DFT results

Compound; Space group; System; experiment; Method; Remark; Result
2H delafossite CuO₂Y; -; +2.4% shear strain between [11-20] and [1-100]; -; PET-OMat-S (machine-learned potential); -; "strain-induced change in total energy 1.975 meV atom⁻¹; τ 1.616 GPa"
rhombohedral As₂Rb₄Zn; R-3m; -; -; PBEsol; doubtful; ε(0) 8.6
monoclinic GaSb₃Se₃Te₃; Pm; on the lattice of InSb3Se3Te3; -; LDA; -; computed band-gap energy 0.16 eV
monoclinic Ca₂PbSe₃SrTe; Pm; -; -; GLLB-SC; doubtful; hole effective mass (harmonic mean over directions) 1.228 mₑ
Ba2H3Br; P-3m1; -; a = 4.449 Å (single crystal, single-crystal X-ray diffraction); r2SCAN; -; "calculated density 4.528 g cm⁻³; mean nearest-neighbour distance 2.777 Å; lattice parameter along the a axis 4.457 Å; lattice parameter c 7.623 Å; average of the 20 shortest interatomic distances from the Br site 3.865 Å"
Sn2Si3Ge3; Pm; -; -; BEEF-vdW; without LO-TO splitting; ω_max(Γ) 375 cm^-1
trigonal Al₃Fe₂; P-3m1; -; -; HSE06; not the ground state; computed band-gap energy 0.00 eV
trigonal Al₂As₆BGa₃; P3m1; +0.8% biaxial strain in the (0001) plane; -; MS2; -; average volume per atom 21.7 Å3/atom
BaCuZnSn; R3m; on the lattice of BaCuZnAl; -; HSE06; -; "density of states within about 0.2 eV of the Fermi energy 0.525 states/eV per atom; Fermi-surface average of v_F 4.796 10⁵ m/s"
YRhAgZn; F-43m; -; -; PBEsol; -; lowest optical-branch frequency at the BZ center (negative for an imaginary mode) 87.75 cm^-1
monoclinic NbO₆PbTa; Cm; -; -; SevenNet-l3i5 (machine-learned potential); -; "transverse wave speed c_T in a polycrystalline solid 2.425 km s⁻¹; θ_D from elastic constants 324.1 K"
orthorhombic S₂Sc₂Se; Immm; +1% uniaxial strain along [001]; -; HSE06; -; computed band-gap energy 2.15 eV
Rb2NaAsF6; Fm-3m; -; -; PET-MAD-S 1.6 (machine-learned potential); -; formation enthalpy -2.72 eV/atom
tetragonal La₂MgY; P4mm; -; -; OFR2; -; formation enthalpy -0.04 eV/atom
rhombohedral ordered Mg₀.₅Cd₀.₅S; R3m; -1.5% biaxial strain in the (0001) plane; -; mBEEF; -; "strain-induced change in total energy 4.271 meV atom⁻¹; mean in-plane normal stress in the tension-positive convention -1.709 GPa"
cubic nitrogen(IV) oxide; Im-3; -; highest zone-centre phonon 1724 cm⁻¹ (Raman); LDA; without LO-TO splitting; ω_max(Γ) 1811 cm^-1
tetragonal GaIrMg; I4mm; +2% biaxial strain in the (001) plane, other dimensions held; -; PBEsol; without LO-TO splitting; ω_max(Γ) 307 cm^-1
TaW5Rh2; P-4m2; -; -; PBEsol; -; formation enthalpy -0.01 eV/atom
A15 Nb₃Sb; -; +2.4% biaxial strain in the (110) plane; unstrained Nb3Sb (Pm-3n): volume 18.19 Å³/atom (diffraction); optB86b-vdW; -; average volume per atom 18.8 Å3/atom
AlGa3S4F4; P3m1; -; -; LDA; -; average volume per atom 18.0 Å3/atom
LaYMo2N6; Pm; -; -; r2SCAN; without LO-TO splitting; ω_max(Γ) 944 cm^-1
cubic AgBa₂O₆Re; Fm-3m; -; -; vdW-DF-cx; -; effective mass of electrons 3.64 mₑ
hexagonal CsLuO₂; P6₃/mmc; on the lattice of RbLuO2; -; PBEsol; -; computed minimum vertical band gap 2.843 eV
tetragonal InTi₂Zn; P4/mmm; -; -; PBEsol; -; θ_D from elastic constants 362.6 K